- La2Y4Li5Cu (I4/mmm): vdW-DF2 (remark: doubtful: it includes the strain energy of another functional's geometry) enthalpy of formation 0.05 eV per atom
- Hf2Si5C4Ge3 (R3m), at a pressure of 1 GPa: PET-OMat-S (machine-learned potential) mean atomic volume 15.5 Å³/atom
- MnCu4S5 (I-4), +2% biaxial strain in the (001) plane: HSE06 hybrid DFT calculated band gap 0.00 eV
- CaPd4In2Sn (R-3m): optB88-vdW electronic density of states near the Fermi level (within about 0.2 eV) 0.336 states/eV per atom
- Co2Sn3 (C2/m): PET-OMat-S (machine-learned potential) mean atomic volume 19.5 Å³/atom
- PbHg3SSe3 (P3m1): vdW-DF mean atomic volume 33.9 Å³/atom
- CO2 (P42/mnm): DFT-LDA mean atomic volume 12.3 Å³/atom [observed: CO2 (Pa-3): volume = 14.82 Å³/atom (150 K, diffraction)]
- SnGe2SiSe8 (P-4): DFT-LDA mean atomic volume 26.0 Å³/atom
- RuCo2Ni2Si10 (R3m): MACE-MPA-0 (machine-learned potential) enthalpy of formation -0.41 eV per atom
- Ti3VN4 (Cmmm), -0.75% equibiaxial strain in (001): rMS-RPBEl electronic density of states near the Fermi level (within about 0.2 eV) 0.471 states/eV per atom, strain energy 2.260 meV atom⁻¹, average in-plane stress (tensile positive) -4.671 GPa
- V4TaC5 (I4/m): r2SCAN meta-GGA mean atomic volume 9.4 Å³/atom
- AlIn (Pmmn): r2SCAN meta-GGA (remark: doubtful: the k-mesh, or the interpolation on it, may be too coarse) electronic density of states near the Fermi level (within about 0.4 eV) 0.414 states/eV per atom